- Na2CdSe2O6 (R-3m): r²SCAN calculated electronic band gap 4.39 eV
- Y<sub>2</sub>Al<sub>3</sub>BN<sub>6</sub> (No. 8), under 6 GPa pressure: r²SCAN (remark: doubtful) hole effective mass (harmonic mean over directions) 2.599 m0
- TiAl<sub>3</sub>O<sub>6</sub> (No. 146): HSE03 net magnetic moment μ 0.10 μ_B/atom
- TlAl<sub>2</sub>CAs (No. 99), +1% (001) biaxial strain: PET-OMat-S (machine-learned potential) volume per atom 21.2 Å^3/atom
- h-boron nitride, +1% [1-100] uniaxial strain: LDA volume per atom 8.8 Å^3/atom; vs experiment: unstrained BN (P63/mmc): volume 9.04 Å³/atom (diffraction)
- TiSi (Cmmm), +1% uniaxial strain along [001]: LDA volume per atom 13.8 Å^3/atom
- ordered Ga<sub>0.5</sub>Al<sub>0.5</sub>N (No. 31), -1.5% (100) biaxial strain: PW91 calculated E<sub>g</sub> (direct) 3.222 eV
- ordered Hg<sub>0.5</sub>Zn<sub>0.5</sub>S (No. 160): HSEsol calculated electronic band gap 1.35 eV
- ordered Ga<sub>0.5</sub>Al<sub>1.5</sub>O<sub>3</sub> (No. 8): HSE06@PBE calculated E<sub>g</sub> (direct) 5.663 eV; vs experiment: Ga0.5Al1.5O3 (alloy, R-3c): band gap 7.88 eV (film, XPS energy-loss onset)
- Sn<sub>2</sub>FeNbO<sub>6</sub> (No. 123): r²SCAN electronic DOS in a window of about ±0.2 eV centered on the Fermi energy 0.107 states/eV per atom, spin polarization around the Fermi energy -27.04 %, largest local magnetic moment (spin contribution) 4.029 μB
- CdHgZnS<sub>3</sub> (No. 156): PET-MAD-S 1.6 (machine-learned potential) volume per atom 23.6 Å^3/atom
- Ni<sub>3</sub>Cu<sub>3</sub>Sn<sub>2</sub> (No. 25): r²SCAN electronic DOS in a window of about ±0.2 eV centered on the Fermi energy 0.492 states/eV per atom